DFT results

[PBE+D3(BJ)] alpha-beryllium dibromide, -3.6% uniaxial strain parallel to [001]: static dielectric constant = 4
[PBE] TaNbN2 (space group Imm2, #44) (remark: doubtful): static dielectric constant = 26
[PBEsol] HfSi4C5 (space group I-4, #82): static dielectric constant = 14
[PBEsol] vacancy-ordered double perovskite K2TiCl6 (space group Fm-3m): static dielectric constant = 11
[r²SCAN] w-BN (space group P63mc), +1.5% uniaxial strain along [0001]: static dielectric constant = 7; vs observed: unstrained BN (hexagonal, P63/mmc): static permittivity = 4 (ceramic, 298 K, at 1 MHz)
[PBEsol] BC2N (space group P2221, #17), (010) in-plane biaxial strain of -2.4%: static dielectric constant = 7
[PBE] cubic BZO: static dielectric constant = 78; vs observed: static permittivity = 36 (cubic perovskite, ceramic, 300 K, dielectric spectroscopy)
[PBEsol] Ge3N4 (germanium(IV) nitride) (space group I-43d, #220): static dielectric constant = 12; vs observed: Ge3N4 (phase not stated): static permittivity = 6.5 (film)
[PBE] rutile magnesium difluoride (space group P42/mnm, #136): static dielectric constant = 5; vs observed: static permittivity = 5.1 (ceramic, hot-pressed)
[PBE] pyrochlore calcium pyrotantalate: static dielectric constant = 68; vs observed: Ca2Ta2O7 (monoclinic weberite polytype): static permittivity = 22.6 (ceramic, microwave frequency, corrected for porosity)
[PBEsol] ScInAlN3 (space group P3m1, #156), (0001) in-plane biaxial strain of -0.5%: static dielectric constant = 33
[PBEsol] Al3PAs2 (space group Imm2, #44): static dielectric constant = 11
[LDA] vacancy-ordered double perovskite potassium bromoplatinate (space group Fm-3m, #225), (001) in-plane biaxial strain of +3% (remark: doubtful): static dielectric constant = 11
[PBEsol] ferroelectric CDP, (001) in-plane biaxial strain of -0.8%: static dielectric constant = 7; vs observed: unstrained CsH2PO4 (P21/m): static permittivity = 6.15 (285 K, at 9.5 GHz)
[PBEsol] zincblende boron monophosphide (space group F-43m, #216): static dielectric constant = 9; vs observed: static permittivity = 11 (zincblende, 300 K)
[r²SCAN] ZrO2 (space group Pca21), +3% biaxial strain in the (100) plane: static dielectric constant = 32; vs observed: ZrO2 (phase not stated): static permittivity = 25 (gate dielectric)